Computed values

Crystal & Symmetry & System & expt. & Functional & Remark & Result \\
\hline
hexagonal AlBNAs & P-6m2, hexagonal & - & - & vdW-DF-cx & - & calculated energy gap 0.73 eV \\
orthorhombic SrZrO3 & Imma, orthorhombic & -0.8% biaxial strain in the (001) plane & - & HSE06@PBE & - & calculated min. direct gap 5.570 eV \\
orthorhombic Pb3HfTi2O9 & Cmmm, orthorhombic & - & - & PBEsol & - & conduction-band effective mass 0.71 m₀ \\
ordered W0.5Mo0.5SSe & - & atomically thin sheet, +0.75% biaxial strain in its plane & - & GFN1-xTB (tight binding) & - & lowest optical-branch frequency at the BZ center (negative for an imaginary mode) 96.74 cm-1 \\
B2NSb & R3m & - & - & r²SCAN & - & DOS near EF (about ±0.2 eV) 0.183 states/eV per atom; mean magnitude of the group velocity on the Fermi surface 4.388 10⁵ m/s \\
SnZrGe2 & P-4m2 & - & - & RPBE & without LO-TO splitting & top zone-centre optical mode 217 cm-1 \\
BP & P63/mmc & - & BP (F-43m): volume 11.77 Å³/atom (diffraction) & r2SCAN+rVV10 & - & volume 16.1 Å³ per atom \\
trigonal ordered ZnSe0.5Te0.5 & P3m1, trigonal & - & - & PBE & - & lowest optical-branch frequency at the BZ center (negative for an imaginary mode) 44.35 cm-1 \\
trigonal Pt3TeSe5 & P31m, trigonal & -1.5% uniaxial strain along [11-20] & - & rev-vdW-DF2 & - & average transverse strain 0.657 % \\
KTaO3 & Pm-3m & +2.4% biaxial strain in the (111) plane, other dimensions held & - & MACE-MPA-0 (machine-learned potential) & - & total energy per atom referenced to zero strain 18.43 meV atom⁻¹; half-trace of the in-plane stress tensor (compression negative) 8.984 GPa \\
rhombohedral Mg3Al2S6 & R3, rhombohedral & - & - & SevenNet-l3i5 (machine-learned potential) & - & volume 23.6 Å³ per atom \\
rock-salt TiN & Fm-3m, cubic & - & - & PBE & - & electronic DOS g(EF) 0.431 states/eV per atom; mean magnitude of the group velocity on the Fermi surface 7.007 10⁵ m/s \\